Calculations on Y4AlSe3 (Pm-3m) with r2SCAN+rVV10 yield a magnetization M of 0.00 μB/atom.
Calculations on Sb3AsS6 (Pmc2_1) with r2SCAN+rVV10 yield a density ρ of 4.38 g/cc, a formation energy with respect to competing phases of 20 meV/atom and a cohesive energy E_c of 3.25 eV atom⁻¹.
Calculations on MnRh4 (I4/m) with r2SCAN meta-GGA yield an average volume per atom of 13.7 A^3/atom.
With r2SCAN meta-GGA, we obtain for Ga as a dilute alloying solute in Ti2GeSi3 (Pmmn) a ΔH_sol(Ga) of -0.25 eV, an enthalpy of solution of Ga at saturation of -0.25 eV, a relaxation volume of the Ga solute of -0.3 Å³ and an excess of the dissolution enthalpy at saturation over its element-referenced value of 0.00 eV.
With r2SCAN meta-GGA, we obtain for Sc4C2As (R-3m) an enthalpy of formation of -0.81 eV atom⁻¹.
As measured, CaMg2N2 (P-3m1) has a band gap of 3.2 eV (trigonal P-3m1, powder, 300 K, diffuse reflectance). Calculations on CaMg2N2 (P-3m1) with HSE06 hybrid DFT yield a theoretical VBM–CBM gap of 3.25 eV.
Measurements on Na4SnSe4 (tetragonal) find a density of 3.61 g/cm³ (single crystal, calculated from X-ray cell). Calculations on Na4SnSe4 (P-42_1c) with r2SCAN meta-GGA yield a density ρ of 3.61 g/cc, a formation energy with respect to competing phases of -30 meV/atom and a cohesive energy E_c of 3.06 eV atom⁻¹.
Calculations on YNb2Ga4(101) (I4/mmm) with RPBE (remark: on (101), next to Ga, Nb and Y) yield a dissociative adsorption barrier of gas-phase N2 (RPBE) of 1.45 eV, an activation barrier E_a for N2(ads) dissociation calculated with the RPBE functional of 1.94 eV, a RPBE transition-state energy for N2 dissociation of 1.45 eV and a dissociative chemisorption energy of N2 with fragments on neighbouring sites at the RPBE level of -0.32 eV.
With r2SCAN meta-GGA, we obtain for Sc3Co2Si3 (Cmcm) a crystal elongation from the Wulff construction of 1.17, an equilibrium morphology flatness of 1.173, a fractional area of the dominant set of symmetry-equivalent faces on the Wulff polyhedron of 21 %, an average surface energy of the equilibrium crystal shape of 1.72 J m⁻², an E_form (5 nm NP) of -0.588 eV atom⁻¹ and an equilibrium crystal shape (ECS) sphericity Ψ of 0.94.
Calculations on layered hexagonal MgMoN2 with a fit to the RPA's screening (on r2SCAN's bands) yield a reciprocal screening length of 1.50 Å⁻¹.
With r2SCAN meta-GGA, we obtain for La4Co2Sn5 (C2/m) an enthalpy of formation of -0.66 eV atom⁻¹.
With G0W0@r2SCAN, we obtain for Al4CON2 (I-42m) a theoretical spin-orbit-corrected G0W0 minimum direct gap of 4.25 eV and a theoretical G₀W₀+SOC gap difference E_g(direct) − E_g(fundamental) of 0.56 eV.
With r2SCAN meta-GGA, we obtain for the (011) surface of LaNbO3(TeO3) (P-1) (remark: perhaps lowered by a distortion) a specific surface energy of 0.72 J m⁻².
With r2SCAN meta-GGA, we obtain for Ta5N6 (P6_3/mcm) a density ρ of 13.53 g/cc, a formation energy with respect to competing phases of 18 meV/atom, a cohesive energy E_c of 7.54 eV atom⁻¹ and a DOS(E_F) of 0.35 per eV per atom.
Calculations on Li14ZnNb14O42 (R3) (no spin) with r2SCAN meta-GGA yield an enthalpy of formation of -2.71 eV atom⁻¹.
Calculations on BeAl2SiN4 (Pc) with HSE06 with spin-orbit coupling where it matters, over all directions yield a conduction-band effective mass of 0.51 m0.
Calculations on Ho2MgTiO6 (P2_1/c) with HSE06 hybrid DFT (remark: 4f levels left out) yield a theoretical minimum vertical gap between the valence and conduction bands of 5.14 eV.
Calculations on Pd4Au3 (R-3m) with r2SCAN meta-GGA yield a density ρ of 14.99 g/cc, a formation energy with respect to competing phases of 82 meV/atom, a cohesive energy E_c of 3.82 eV atom⁻¹ and a DOS(E_F) of 0.90 per eV per atom.
Calculations on LiCd2GaS4 (I-42m) with r2SCAN+U, scaled to measurement yield a photoluminescence (PL) emission energy of divalent manganese from r2SCAN with a Hubbard U correction of 2.23 eV.
Calculations on Zr5Te4 (I4/m) with r2SCAN+rVV10 yield a bulk modulus K of 76 GPa.
With HSE06 hybrid DFT, we obtain for VCd7Si8As4P12 (P1) a density ρ of 4.15 g/cc and a formation energy with respect to competing phases of 37 meV/atom.
Calculations on Ge2As2Te5 (P-3m1) with HSE06+D3 yield a theoretical VBM–CBM gap of 0.21 eV.
Calculations on Nb3N2 (C2/m) with r2SCAN meta-GGA yield a magnetization M of 0.00 μB/atom.
Calculations on a neutral Ag vacancy in MgAg5Zn4 (P4/mmm) with r2SCAN meta-GGA yield a change in net spin moment caused by a single vacancy of 0.00 Bohr magnetons.